At the r2SCANh level, Pd3Si in Pnma, orthorhombic shows a volume per atom of 14.4 Å3/atom.
According to B3LYP, defect chalcopyrite HgGa2Se4 in I-4 has a volume per atom of 28.0 Å3/atom.
Measurements on CeO2 (Fm-3m) find a volume of 13.20 Å³/atom (diffraction). At the r2SCAN+D4 level, ceria (CeO2) in Fm-3m, cubic shows a volume per atom of 13.3 Å3/atom.
In the lab, CsHoZnTe3 (Cmcm) shows a volume of 35.31 Å³/atom (153 K, diffraction). According to r2SCAN+D4, CsHoZnTe3 in Cmcm, orthorhombic has a volume per atom of 35.9 Å3/atom.
In experiments on NaBr (Fm-3m), the volume is 26.65 Å³/atom (305 K, diffraction). According to r2SCAN, NaCl-type NaBr has a volume per atom of 26.3 Å3/atom.
As measured, NdPO4 (P21/c) has a volume of 12.14 Å³/atom (diffraction). At the vdW-DF3-opt2 level, NdPO4 in P21/c shows a volume per atom of 12.2 Å3/atom.
Experimentally, LiYF4 (I41/a) has a volume of 11.93 Å³/atom (diffraction). According to r2SCAN, tetragonal LiYF4 has a volume per atom of 11.9 Å3/atom.
As measured, DyAs (Fm-3m) has a volume of 24.14 Å³/atom (diffraction). At the r2SCAN level, rock-salt DyAs shows a volume per atom of 24.4 Å3/atom.
As measured, NiCl2 (R-3m) has a volume of 20.31 Å³/atom (diffraction). At the rVV10 level, CdCl2-type NiCl2 shows a volume per atom of 19.9 Å3/atom.
Measurements on Ba (Im-3m) find a volume of 62.50 Å³/atom (5 K, diffraction). According to BLYP, Ba in Im-3m has a volume per atom of 66.4 Å3/atom.
In the lab, Tl3AsS4 (Pnma) shows a volume of 27.39 Å³/atom (diffraction). At the LAK level, Tl3AsS4 in Pnma, orthorhombic shows a volume per atom of 30.7 Å3/atom.
In experiments on KBr (Fm-3m), the volume is 35.69 Å³/atom (diffraction). According to B3LYP, rock-salt KBr in Fm-3m has a volume per atom of 38.3 Å3/atom.
Experiment gives PrPt2 (Fd-3m) a volume of 19.09 Å³/atom (diffraction). At the LAK level, PrPt2 in Fd-3m, cubic shows a volume per atom of 20.6 Å3/atom.
In experiments on BaY2ZnO5 (Pnma), the volume is 13.81 Å³/atom (diffraction). At the PBE level, BaY2ZnO5 in Pnma shows a volume per atom of 14.1 Å3/atom.
At the PBEsol level, CsInCl3 in I4/m shows a volume per atom of 31.1 Å3/atom.
In the lab, MgTe (P63mc) shows a volume of 32.42 Å³/atom (diffraction). At the vdW-DF-cx level, wurtzite MgTe in P6_3mc, hexagonal shows a volume per atom of 33.9 Å3/atom.